Calculated properties

crystal & space group & system & theory & remark & result & observed \\
\hline
Ac2HfN2S2 & I4/mmm & +1.5% uniaxial strain along [001] & DFT-PBEsol & - & calculated smallest direct gap 0.920 eV & - \\
Na2NiO2 & Immm & -1.5% biaxial strain in the (100) plane & HSEsol & - & calculated smallest direct gap 3.692 eV & - \\
orthorhombic C$_2$Cl$_4$N$_3$P & Cmcm & under 1 GPa & HSE06+D3 & - & calculated smallest direct gap 4.852 eV; hole mass (harmonic mean over directions) 1.576 m_e & - \\
rhombohedral Sr$_3$As$_2$ & R$\bar{3}$c & - & optB86b-vdW & - & calculated smallest direct gap 0.873 eV & - \\
triclinic ordered RuAsTe$_{0.5}$Se$_{0.5}$ & P$\bar{1}$ & - & r2SCAN0 & - & calculated smallest direct gap 2.640 eV & - \\
monoclinic K$_2$Se$_5$ & C2/m & under 1 GPa & DFT-r2SCAN & - & calculated smallest direct gap 1.340 eV & - \\
WZ InAs & - & sheared by +6.75% between the [0001] and [1$\bar{1}$00] axes & r2SCAN0 & doubtful & calculated smallest direct gap 1.255 eV & InAs (wurtzite, P63mc): band gap 0.44 eV (nanostructure, 300 K, polarized photocurrent spectroscopy) \\
monoclinic C$_6$F$_4$I$_2$ & P2$_1$/c & under 1 GPa & r2SCAN+D3(BJ)-ATM+SOC & - & calculated smallest direct gap 3.208 eV & - \\
tetragonal ordered Mg$_{0.25}$Hg$_{0.25}$Zn$_{0.5}$O & I$\bar{4}$2m & - & DFT-PBEsol & - & calculated smallest direct gap 0.238 eV & - \\
half-Heusler YNiSb & - & - & r2SCANh & - & calculated smallest direct gap 1.644 eV & - \\
Na2La2NCl5 & I4/mmm & - & HSE06+D3(BJ) & - & calculated smallest direct gap 0.542 eV & - \\
monoclinic Pb$_3$Sb$_2$O$_8$ & C2/m & - & DFT-HSE06 & - & calculated smallest direct gap 3.344 eV & - \\
rhombohedral Li$_6$MoO$_6$ & R$\bar{3}$ & - & MS-PBEl & - & calculated smallest direct gap 2.995 eV & - \\
monoclinic C$_{13}$H$_6$Cl$_2$N$_3$O$_2$ & P2$_1$/c & -3% biaxial strain parallel to (001) & rVV10 & - & calculated smallest direct gap 0.779 eV & - \\
orthorhombic ordered In$_{0.4}$Ga$_{0.6}$As & Imm2 & +3% biaxial strain parallel to (001) & DFT-HSE06 & - & calculated smallest direct gap 0.440 eV & In0.4Ga0.6As (alloy, F-43m): band gap 0.9 eV (polycrystal, direct, n-type, extrapolated to 0 K, optical absorption) \\
monoclinic ordered In$_{0.5}$Ga$_{0.5}$P$_{0.75}$As$_{0.25}$ & Pm & +0.75% biaxial strain parallel to (001) & r2SCAN+rVV10 & - & calculated smallest direct gap 0.631 eV & - \\
YSc2In3N6 & Cm & - & DFT-HSE06 & - & calculated smallest direct gap 2.161 eV & - \\
tetragonal C$_3$H$_9$In & P4$_2$/n & under 3 GPa & DFT (LDA) & - & calculated smallest direct gap 4.040 eV & - \\
monoclinic C$_6$N$_6$S$_3$ & P2$_1$ & - & DD-r2SCANH & - & calculated smallest direct gap 3.206 eV & - \\
orthorhombic ordered Cu$_2$HgSi$_{0.5}$Ge$_{0.5}$S$_4$ & Amm2 & - & DFT-HSE06 & - & calculated smallest direct gap 1.380 eV & - \\
orthorhombic C$_6$H$_{13}$ClN$_2$ & Cmc2$_1$ & - & rev-vdW-DF2 & - & calculated smallest direct gap 5.115 eV & - \\
tetragonal ordered Rb$_{1.5}$Na$_{0.5}$S & P$\bar{4}$m2 & fixed Cs$_3$NaS$_2$ cell & DFT-HSE06 & - & calculated smallest direct gap 2.601 eV & - \\
AuAlSnSe4 & I-4 & - & HISS & - & calculated smallest direct gap 1.964 eV; hole mass (harmonic mean over directions) 0.346 m_e; shear modulus (Hill average) 18.67 GPa; Young's modulus (Hill average) 47.77 GPa; elastic constant C11 51.58 GPa; elastic constant C12 22.34 GPa & - \\
Fe3AlInSi3 & P-1 & -2% biaxial strain in the (001) plane & PBEsol0 & doubtful & calculated smallest direct gap 1.436 eV & - \\
C5H14ClN3 & P21/c & at 4 GPa & r2SCAN+D3(BJ) & - & calculated smallest direct gap 4.821 eV & - \\
cubic KYbBr$_3$ & Pm$\bar{3}$m & (111) plane strained biaxially by +1.5%, remaining dimensions unchanged & r2SCAN+SOC & 4f levels left out & calculated smallest direct gap 4.651 eV & - \\
monoclinic C$_2$I$_4$O$_2$Pt$_2$ & C2/c & under 6 GPa & r2SCAN0 & - & calculated smallest direct gap 3.133 eV & - \\
monoclinic C$_2$H$_8$N$_2$ & P2$_1$/c & - & DFT (LDA) & - & calculated smallest direct gap 3.984 eV & - \\
rhombohedral Sc$_6$WO$_{12}$ & R$\bar{3}$ & - & M11 & - & calculated smallest direct gap 10.32 eV & - \\
Na2Ba2UO2S4 & P-1 & - & DD-r2SCANH & - & calculated smallest direct gap 3.359 eV & - \\
tetragonal ordered Cd$_{0.5}$Zn$_{0.5}$Te & P$\bar{4}$m2 & +1% [110] uniaxial strain & DFT-HSE06 & - & calculated smallest direct gap 1.719 eV; median energy of the optical transitions 5.249 eV; energy relative to the unstrained cell 0.291 meV/atom; uniaxial stress, positive in tension 0.336 GPa & - \\
orthorhombic InOBr & Pmmn & - & DSH & - & calculated smallest direct gap 4.509 eV & - \\